First-principles data

vdW-DF3-opt2 run on AlBNP (space group P3m1, trigonal) finished: mean atomic volume = 11.6 Å³ per atom
r²SCAN+rVV10 run on Zr3Rh2PdAlIn2 (space group Amm2, orthorhombic) (remark: doubtful: it includes the strain energy of another functional's geometry) finished: heat of formation = -0.81 eV per atom
r2SCAN run on CaPd2Au4 (space group I4/mmm) finished: bulk elastic modulus = 124 GPa
r²SCAN+rVV10 run on Ta2WMoSe8 (space group P-6m2), neutral Mo-on-Se antisite (site 2 of 4), 36-atom cell finished: mean outward relaxation of the nearest neighbours around the defect = -0.285 Å, largest displacement of a host atom = 0.303 Å
HSE06+D3(BJ) run on WMo3Se5Te3 (space group P1), I substituting for Te (next to 2 Mo and 1 W), 1 in 6 (remark: doubtful: it includes the strain energy of another functional's geometry) finished: substitution energy E_sub = 0.92 eV
r2SCAN run on RbGaBiH (space group P3m1, trigonal) finished: cell parameter a = 4.514 Å, c-axis lattice parameter = 6.309 Å
r2SCAN run on ordered Cd0.125Zn0.875Se0.125Te0.875 (space group Pm, monoclinic), neutral Zn_i, 32-atom cell, from the pure elements finished: defect formation enthalpy ΔH_f = 2.13 eV
HSE03 run on Co2Ag3Al3 (space group Cm, monoclinic) finished: magnetization M = 0.39 μB/atom
HSE06 run on chalcopyrite AgGaSe2, Br_Se, 1 in 16 (remark: doubtful: it includes the strain energy of another functional's geometry) finished: substitution energy E_sub = 1.32 eV
HSE06 run on YZnAsO (space group R-3m), neutral O interstitial, 32-atom cell finished: calculated largest energy gap near the Fermi level = 1.270 eV, calculated energy separation between the highest filled and lowest empty states = 1.270 eV; vs experiment: undoped YZnAsO (P4/nmm): band gap = 1.9 eV (optical)
r2SCAN run on Ba3Ga4Si2 (space group C2/m), Ge substituting for Si, 1 in 6 finished: cell parameter a = 12.70 Å, b-axis length = 4.315 Å, c-axis lattice parameter = 9.058 Å, average distance from the impurity site to the 3 nearest atoms = 2.539 Å, relative change in volume per atom = 0.359 %
SOGGA run on Rb2NiS2, (010) thin film, about 11 Å thick (on the ordered crystal's own axes), with Te for the outermost S finished: calculated bandgap = 0.00 eV